DFT results

DFT (PBEsol) predicts that Zr2CN (P4/mmm) (-3% [001] uniaxial strain) has a cell volume per atom of 12.0 A^3/atom.

DFT (PBEsol) predicts that Ni (Im-3m) (remark: doubtful: the cell is unstable against strain in DFT) has an elastic stiffness constant C11 of 165.4 GPa, an elastic stiffness constant C12 of 248.8 GPa and an elastic stiffness constant C44 of 175.3 GPa.

DFT (PBEsol) predicts that ordered In0.4Ga0.6N (R3m) (+2% (0001) biaxial strain, out-of-plane dimension fixed) has an average nearest-neighbor distance ⟨d_NN⟩ of 2.009 Å, a shortest center-to-vertex distance in the In coordination polyhedron of 2.119 Å and a largest In–ligand distance in the first coordination shell of 2.187 Å.

HSE06 hybrid DFT predicts that TiPtSi (F-43m) has a calculated energy gap of 1.72 eV.

DFT (PBE) gives a nanosheet of ordered SiAs0.5P0.5 (strained +1% along both in-plane axes) a strain-induced change in total energy of 1.851 meV/atom and an average in-plane stress (tensile positive) of 0.963 N/m.

DFT-LDA predicts that WMo7 (P2/m) (+1.2% biaxial strain in the (100) plane) has a largest W–ligand distance in the first coordination shell of 2.735 Å and a strain perpendicular to the (100) plane of -1.199 %.

HSE06@PBE predicts that a sheet of BiSbSeTe2 has a calculated energy gap of 1.09 eV.

DFT (PBE) predicts that δ′-NbN (P63/mmc) (started as NiAs type) has a mass per unit volume of 8.136 g/cm^3, an average nearest-neighbor distance ⟨d_NN⟩ of 2.239 Å, a lattice parameter a of 2.932 Å, a lattice parameter c of 5.862 Å and a minimum Nb–neighbor distance d_min of 2.239 Å. As measured, it has a = 2.968, c = 5.535 Å (δ', anti-NiAs type, nominal formula, NbNx). As measured, NbN (cubic, Fm-3m) has a density of 8360 kg/m³.

MS2 gives KSnAs (P63mc) a cell volume per atom of 31.3 A^3/atom. In experiments on it, the volume is 31.13 Å³/atom (diffraction).

mBJ gives Sn2Sc2SeTe4 (Cm) an effective mass of electrons of 0.84 m₀.

PW91 gives HfMoSi (Pnma) a mean density of states in a window of roughly ±0.4 eV centred on E_F of 0.437 states/eV per atom.

r2SCAN+D3(BJ) predicts that H12CuSnN2O6 (P-1) (+3% biaxial strain in the (100) plane) has a lattice parameter a of 4.717 Å, a unit cell dimension b of 5.677 Å, a lattice parameter c of 6.801 Å, a mass per unit volume of 3.066 g/cm^3, an average nearest-neighbor distance ⟨d_NN⟩ of 1.092 Å and a shortest center-to-vertex distance in the Sn coordination polyhedron of 2.054 Å.

PET-OMat-S (machine-learned potential) gives NiCu2Al3 (Fmm2) an E_f of -0.16 eV per atom.

MACE-MPA-0 (machine-learned potential) predicts that InGaPSb (P2221) (at the lattice parameters of InGaAsSb) (remark: without LO-TO splitting) has an ω_max(Γ) of 275 cm^-1.

DFT (PBEsol) predicts that ZrTaC2 (P4/mmm) has a cell volume per atom of 11.7 A^3/atom.

DFT (PBE) predicts that Pd has a mean density of states in a window of roughly ±0.2 eV centred on E_F of 2.230 states/eV per atom, an avg. Fermi velocity v_F of 2.782 10⁵ m/s, a G_Hill of 43.21 GPa, a VRH-averaged elastic modulus E of 119.4 GPa, an elastic stiffness constant C11 of 200.5 GPa and an elastic stiffness constant C12 of 153.1 GPa. Measurements on it find a shear modulus of 44 GPa (ultrasonic pulse-echo overlap), a Young's modulus of 117 GPa (cold worked), a C11 of 234 GPa and a C12 of 176 GPa (cubic, single crystal, 298 K, adiabatic).

revTPSS gives Sc3TaO7 (C2221) (+2% (001) biaxial strain, out-of-plane dimension fixed) an effective mass of electrons of 1.34 m₀.

HSE06@PBE gives GeSi2N4 (Cc) (biaxial ε_∥ = -2.25%, (001) plane) a calculated minimum direct band gap of 5.239 eV.

TPSS gives InSr2VO6 (P4/mmm) (remark: doubtful: it includes the strain energy of another functional's geometry) an E_f of -2.38 eV per atom.

LDA (VWN) gives InAl2N3 (Cmc21) a calculated energy gap of 2.28 eV.

r2SCAN+D3(BJ) predicts that CsBe2BO3F2 (R32) has an effective mass of electrons of 0.50 m₀.

DFT (PBEsol) predicts that Ru2PdNiSi4 (Pm) has a mean density of states in a window of roughly ±0.2 eV centred on E_F of 0.329 states/eV per atom.

PBE+D3(BJ) predicts that Ga2AsBi (P-4m2) has a cell volume per atom of 27.3 A^3/atom.

DFT-LDA predicts that TaVSe5 (Pmma) has a cell volume per atom of 23.3 A^3/atom.

TPSS predicts that TiNiGeSi (Pm) has a mean density of states in a window of roughly ±0.2 eV centred on E_F of 0.586 states/eV per atom.

PBE+D3 gives CuSbTe2 (R3m) (remark: doubtful: it includes the strain energy of another functional's geometry) an E_f of 0.16 eV per atom.

PET-MAD-S 1.6+D3(BJ) (machine-learned potential) gives ordered In0.4Ga0.6As (R3m) (biaxial ε_∥ = +1.5%, (0001) plane) a cell volume per atom of 25.2 A^3/atom.

LAK predicts that IrMn (P4/mmm) (-3% [110] uniaxial strain) has a mean density of states in a window of roughly ±0.2 eV centred on E_F of 0.728 states/eV per atom, an avg. Fermi velocity v_F of 5.300 10⁵ m/s and a spin polarization near E_F of 16.36 %.

PW91 gives RhCo2Ag (P3m1) a mean density of states in a window of roughly ±0.2 eV centred on E_F of 0.817 states/eV per atom, an avg. Fermi velocity v_F of 3.689 10⁵ m/s, a spin polarization near E_F of -30.51 % and a largest local spin magnetic moment μ_spin of 1.793 μ_B.

GFN1-xTB (tight binding) predicts that zinc-blende Si0.5Ge0.5 has a hardness (Vickers, empirical estimate) of 5.860 GPa, a polycrystalline longitudinal sound velocity of 5.952 km s⁻¹, an aggregate shear-wave velocity V_S of 3.277 km s⁻¹ and a Debye temperature (elastic) of 381.6 K.

PET-OMat-S (machine-learned potential) gives In2Ga3AlAs6 (Cm) (+1% uniaxial strain along [100]) a strain-induced change in total energy of 0.768 meV/atom and a uniaxial tensile stress (negative in compression) of 0.969 GPa.

PET-OMat-S (machine-learned potential) predicts that Cd2HgZnSe4 (Cm) (biaxial ε_∥ = +1%, (001) plane) has a strain-induced change in total energy of 1.088 meV/atom and an average in-plane stress (tensile positive) of 0.601 GPa.